{"formula": "B2 GaCo", "sg": "No. 221", "case": "+3.6% strain applied along the [001] axis", "experiment": "unstrained GaCo (Pm-3m): volume = 11.98 Å³/atom (diffraction)", "xc": "DFT (LDA)", "volume [Å³/atom]": 11.2}
{"formula": "monoclinic CuLiRbAs", "sg": "No. 11", "case": "under biaxial strain of +3% in the (001) plane, other dimensions fixed", "xc": "evGW0@PBEsol", "calculated band gap [eV]": 1.10}
{"formula": "orthorhombic AlAuAg", "sg": "No. 63", "xc": "PET-OMat-S (machine-learned potential)", "volume [Å³/atom]": 16.8}
{"formula": "tetragonal Al4Fe3", "sg": "No. 139", "xc": "DFT (r2SCAN)", "volume [Å³/atom]": 13.0}
{"formula": "orthorhombic Ga3Ir3Fe3Ti2Hf", "sg": "No. 44", "xc": "DFT-PBEsol", "volume [Å³/atom]": 13.5}
{"formula": "orthorhombic Bi3CoMn", "sg": "No. 65", "case": "sheared by +3.6% between the [001] and [010] axes", "xc": "DFT-PBEsol", "mean distance to the nearest neighbour [Å]": 2.660, "shortest distance from Co to its first shell of neighbours [Å]": 2.573, "longest distance from Co to its first shell of neighbours [Å]": 2.719}
{"formula": "trigonal GaLaN2", "sg": "No. 152", "case": "-3.6% strain applied along the [0001] axis", "xc": "hybrid DFT (HSE06)", "volume [Å³/atom]": 14.8}
{"formula": "rhombohedral Mo3Hf4", "sg": "No. 166", "xc": "SevenNet-0 (machine-learned potential)", "volume [Å³/atom]": 18.9}